Calculations on ordered Ge₀.₂₅Si₀.₇₅O₂ (P3, No. 143) (+2.4% (0001) biaxial strain, out-of-plane dimension fixed) with PET-OMAD-S (machine-learned potential) yield an energy relative to the unstrained cell of 3.832 meV/atom and a mean in-plane stress, positive in tension of 1.485 GPa.
With WC, we obtain for beta′-ZnAg (Pm-3m) a density of states within about 0.2 eV of the Fermi level of 0.241 states/eV per atom and a mean Fermi velocity of 14.14 10⁵ m/s.
With DFT-PBE, we obtain for LaTaO4 (P2/c) a calculated smallest direct gap of 4.175 eV.
Calculations on ordered Hf₀.₅Zr₀.₅S₂ (Cmmm, No. 65) (at a pressure of 4 GPa) with PET-MAD-S 1.6 (machine-learned potential) yield a volume of 22.0 Å³/atom.
With DFT-PBE, we obtain for Sn₅V₃Er₂ (Cmc2₁, No. 36) a volume of 22.5 Å³/atom.
With RPBE+D3, we obtain for NaS₂ (P-3m1, No. 164) a volume of 20.3 Å³/atom. In the lab, NaS2 (I-42d) shows a volume of 22.62 Å³/atom (diffraction).
With DFT-PBEsol, we obtain for Pb2In2O5 (Ima2) a calculated band gap of 1.27 eV.
With DFT-r2SCAN, we obtain for Mg4SSe3 (P-6m2) (remark: without LO-TO splitting) a top optical phonon of 290 cm-1.
Calculations on PbFCl-type SrFBr with PBE+D3(BJ) yield a volume of 22.0 Å³/atom.
With DFT-PBEsol, we obtain for Sn₃CuAu₂ (C2/m, No. 12) (ε_[010] = +2%, uniaxial) a lattice constant a of 21.86 Å, a lattice constant b of 4.348 Å, a lattice constant c of 5.353 Å, a density of 10.62 g/cm³, a mean distance to the nearest neighbour of 2.703 Å and a shortest distance from Cu to its first shell of neighbours of 2.672 Å.
Calculations on Ru (Fm-3m, No. 225) with DFT (LDA) yield a volume of 13.2 Å³/atom. Experiment gives Ru (P63/mmc) a volume of 13.55 Å³/atom (diffraction).
Calculations on TiTaCo6 (P4/mmm) with PET-OMat-S (machine-learned potential) yield a bulk modulus of 209 GPa.